DFT results

formula; space group; case; theory; remark; result; measured
MnGa4; Im-3m; -; LDA; -; "mean density of states in a window of roughly ±0.4 eV centred on E_F 0.517 states/eV per atom; maximum local spin moment 0.895 μ_B"; ordered moment = 0.8 μB (cubic PtHg4 type, for Mn, 1.5 K, neutron powder diffraction)
SnTiO3; P2_1/m; (010) in-plane biaxial strain of +1.2%; optB88-vdW; -; computed lowest direct bandgap 2.203 eV; -
LaNiAuGa; R3m; -; SevenNet-0 (machine-learned potential); -; E_f -0.62 eV/atom; -
Ga3AlN4; I-42m; -1.2% biaxial strain in the (001) plane; r2SCAN; -; "unit-cell parameter a 4.418 angstrom; c-axis lattice parameter 9.052 angstrom; crystallographic density D_x 5.492 g cm⁻³; average nearest-neighbor distance 1.905 angstrom; min. N–1NN distance 1.880 angstrom; longest center-to-vertex distance in the N coordination polyhedron 1.948 angstrom"; -
BeTa; Cmcm; at the lattice parameters of BeZr; PBEsol+SOC; -; "mean density of states in a window of roughly ±0.2 eV centred on E_F 0.805 states/eV per atom; avg. Fermi velocity v_F 3.806 10⁵ m/s"; -
PtAg4Sn; C2/m; -; GAM; -; E_f -0.09 eV/atom; -
CaOBr; C2/m; -; r2SCAN; doubtful: two programs disagree under PBEsol; hole eff. mass (directional harmonic avg.) 1.524 m_0; -
ZrIrBi; F-43m; at the lattice parameters of ZrIrSb; TASK; -; computed energy band gap 1.11 eV; -